Simulation summary

[hybrid DFT (HSE06)] Ga₄P₃As (Pmm2): calculated band gap = 1.99 eV [measured: GaP0.75As0.25 (alloy, F-43m): band gap = 2.12 eV (300 K, indirect, single-crystal epitaxial film, optical measurement)]
[DFT (PBE)] low cristobalite (silicon(IV) oxide): volume = 15.4 Å³ per atom [measured: volume = 14.27 Å³/atom (diffraction)]
[DFT (PBEsol)] HfTi₂SiO₈ (Pmmm): hole mass (harmonic mean over directions) = 2.360 m_e
[DFT (PBE)] Pb₂NbZrO₆ (P4/mmm), -3% equibiaxial strain in (001): strain normal to the (001) plane = 2.260 %
[GFN1-xTB (tight binding)] wurtzite boron monoarsenide (P6₃mc): bulk modulus = 156 GPa [measured: BAs (zinc blende, F-43m): bulk modulus = 148 GPa]
[PW91] sodium iron trifluoride (Cmcm), collinear AFM, moments changing sign from one (110) plane to the next: net magnetic moment = 0.00 μB per atom
[MACE-MPA-0 (machine-learned potential)] HfGeO4 (P-4m2): volume = 10.8 Å³ per atom [measured: HfGeO4 (I41/a): volume = 10.34 Å³/atom (diffraction)]
[AM05] h-magnesium monoxide: volume = 11.4 Å³ per atom [measured: MgO (Fm-3m): volume = 9.35 Å³/atom (300 K, diffraction)]